DFT results

Calculations on Ni20Cr3B6 (space group Fm-3m) with GGA-PBE yield a lattice constant a of 10.46 Å. With BLYP, we obtain for a 2D sheet of Cu2SO4 a calculated band-gap energy of 2.13 eV. With SCAN, we obtain for Zn2BVAs4 (space group I-4) (remark: doubtful: so small a gap may close between the k-points) a calculated band-gap energy of 0.09 eV. Calculations on Ti3NbSi8 (space group Amm2) with BLYP yield an E_form of -0.26 eV per atom. With BLYP, we obtain for ordered Sn0.25Si0.75O2 (space group P3m1) (fixed GeSi3O8 cell) a calculated band-gap energy of 3.78 eV. With PET-OMat-S (machine-learned potential), we obtain for CuRh (space group P-6m2) an E_form of 0.09 eV per atom. Calculations on SnCdF4 (space group R-3m) with LDA (remark: doubtful) yield a direction-averaged hole mass m_h (harmonic mean) of 2.937 m_0. With WC, we obtain for CuNi4Co3 (space group P2/m) a N(E) within ~0.2 eV of E_F of 1.272 states/eV per atom, a spin polarization P close to the Fermi level of -73.02 % and a max. atomic spin moment m_s of 1.725 μB. Experiment gives Sn0.125Ge0.875 (alloy, Fd-3m) a band gap of 0.46 eV (film, 295 K, photoluminescence peak). With optB88-vdW, we obtain for ordered Sn0.125Ge0.875 (space group Amm2) (uniaxial strain ε = -2% along [100]) a calculated band-gap energy of 0.00 eV. With GGA-PBEsol, we obtain for Sc2InGa3N6 (space group Pm) (-1.5% biaxial strain in the (010) plane) a volume per atom of 10.3 Å3/atom. Calculations on ordered W0.5Mo0.5S2 (space group P-6m2) (uniaxial strain ε = +1.2% along [0001]) with PBE+D3(BJ) yield a volume per atom of 17.5 Å3/atom. In the lab, ZnO (P63mc) shows a = 3.24, c = 5.19 Å (wurtzite, varistor ceramic main phase, small amount of Co dissolved) and a density of 5.675 g/cm³ (wurtzite, 298 K, X-ray). Calculations on B4 ZnO with GGA-PBE yield a lattice constant a of 3.287 Å, a cell length c of 5.306 Å, a mass density of 5.444 g/cm³, an average distance from each atom to its closest neighbor of 2.003 Å and a shortest interatomic distance involving Zn of 2.003 Å.